Computed values

PBE+D3(BJ) gives NaCl-type YbS (001) (17.0 Å film) (remark: 4f levels left out) an electron affinity of 3.08 eV.
SCAN gives a neutral interstitial H atom (H_i) in ZrSeTe (P3m1) (27-atom cell, from the pure elements) (remark: doubtful: it includes the strain energy of another functional's geometry) a formation energy of 0.66 eV.
LAK predicts that Au3AsS3 (R3c) has an orientationally averaged effective hole mass (harmonic average) of 0.858 m_0.
WC predicts that theta-Al2O3 (100) (11.6 Å film) has an electron affinity of 2.84 eV. In experiments on Al2O3 (phase not stated), the electron affinity is 1 eV.
MACE-MPA-0 (machine-learned potential) predicts that Sn substituting for Sc (12-fold site) in ScBAs2 (Cm) (1 in 9) has a substitution energy E_sub of 2.64 eV.
r2SCAN gives WAs2 (C2/m) (remark: doubtful: it includes the strain energy of another functional's geometry) an enthalpy of formation of -0.07 eV per atom.
LDA gives fluorite-type CoSi2 (111) (15.3 Å film) an electron work function of 5.25 eV. As measured, CoSi2 (Fm-3m) has a work function of 4.55 eV (polycrystal).
r2SCAN predicts that Al3NPSb (010) (Cm) (7.3 Å film) has an electron affinity of 3.78 eV.
LDA predicts that CuNiCoRu (100) (I-4m2) (5.3 Å film) has an electron work function of 5.29 eV.
PET-MAD-S 1.6 (machine-learned potential) predicts that a sheet of TaSe2 (P63/mmc) (1 layer) (remark: doubtful: it includes the strain energy of another functional's geometry) has an enthalpy of formation of -0.90 eV per atom.
r²SCAN0 predicts that Hf2SrBaO6 (Cmmm) has a calculated energy band gap of 6.33 eV.
r²SCAN+rVV10 predicts that Sn2Hf2S3Se5 (Cm) (remark: doubtful: it includes the strain energy of another functional's geometry) has an enthalpy of formation of -1.08 eV per atom.
PW91 predicts that the (0001) surface of hcp Cu (P63/mmc) (8.4 Å film) has a N(E) within ~0.2 eV of EF of 0.313 states/eV per atom.
MACE-MPA-0 (machine-learned potential) gives In3Al2P3As2 (R3m) an enthalpy of formation of -0.33 eV per atom.
rev-vdW-DF2 gives a two-dimensional structure of PbSiCSn (Pmm2) (2 layers) (remark: doubtful) an electron work function of 4.55 eV.
MACE-MPA-0 (machine-learned potential) gives substitutional Fe on the Mo site (Fe_Mo) (3-fold site) in Mo2Hf2C3 (R3m) (1 in 8) a substitution energy E_sub of 0.89 eV.
PBEsol gives KRbS3 (100) (Cmc21) (14.7 Å film) a specific surface energy of 0.27 J/m2.
PBEsol predicts that Zn substituting for Ga (site 5 of 5) in InGa5P2As4 (P3m1) (1 in 15) has an a of 3.962 angstrom, a c lattice constant of 19.87 angstrom, a mean dopant-site bond length (CN = 4) of 2.418 angstrom and a change in average atomic volume of -0.578 %.
r2SCAN predicts that ilmenite TiNiO3 (remark: not the ground state) has a highest spin magnetic moment among all atomic sites of 1.627 μB. In the lab, TiNiO3 (R-3) shows an ordered moment of 2.2 μB (trigonal, for Ni, 4.2 K).
PBE gives wurtzite BN (11-20) (6.4 Å film) a calculated energy band gap of 3.61 eV. Experimentally, bulk BN (h-BN, P63/mmc) has a band gap of 5.97 eV (approximate).
PBEsol predicts that substitutional Y on the Ti site (Y_Ti) (site 3 of 3) in Ti3HfBe4Si4 (P2/m) (1 in 6) has a substitution energy E_sub of 0.46 eV.
TPSS gives substitutional Ga on the Ge site (Ga_Ge) (site 2 of 2) in Zr3Ge3N8 (C2) (1 in 6) a M_tot per cell of 1.002 μB and a highest spin magnetic moment among all atomic sites of 0.168 μB.
HSEsol predicts that orthorhombic tridymite (SiO2) (C2221) has a calculated minimum vertical band gap of 7.256 eV. When SiO2 (P42/mnm) is measured, the optical gap is 8.75 eV (single crystal, 290 K, optical absorption threshold).
PBEsol gives Pb3Sn2Se2Te3 (Imm2) a calculated energy band gap of 0.00 eV.
LDA predicts that the (0001) surface of trigonal Te (P3121) (8.0 Å film) has an avg. NN distance rNN of 2.964 angstrom, a film thickness t from the outermost nuclear positions of 5.576 angstrom and a shortest interatomic contact of 2.964 angstrom.
HSE06@PBE gives ordered Sn0.5Si0.5O2 (100) (Pmn21) (8.9 Å film) an ionization potential of 7.77 eV.
HSE06@PBE predicts that HfO2 (Pca21) has a calculated minimum vertical band gap of 6.552 eV. Experiment gives HfO2 (monoclinic, P21/c) a smallest direct gap of 5.61 eV (powder, 300 K, diffuse reflectance).
SevenNet-0 (machine-learned potential) gives a neutral Sn vacancy (6-fold site) in spinel Sn3N4 (Fd-3m) (28-atom cell, Sn-rich) a formation energy of 7.31 eV.
HSE06@PBE predicts that Mg3H2Cl4 (100) (I4/mmm) (3.6 Å film) has a calculated energy band gap of 5.44 eV.
SevenNet-l3i5+D3(BJ) (machine-learned potential) gives the (11-20) surface of 2H-CuScO2 (P63/mmc) (4.8 Å film) a specific surface energy of 1.41 J/m2.
PBE gives SnCu3 (P63/mmc) a N(E) within ~0.4 eV of EF of 0.259 states/eV per atom.
PBE+D3(BJ) gives the (10-10) surface of NiAs-type SnCu (P63/mmc) (14.2 Å film) (remark: doubtful) a N(E) within ~0.2 eV of EF of 0.383 states/eV per atom.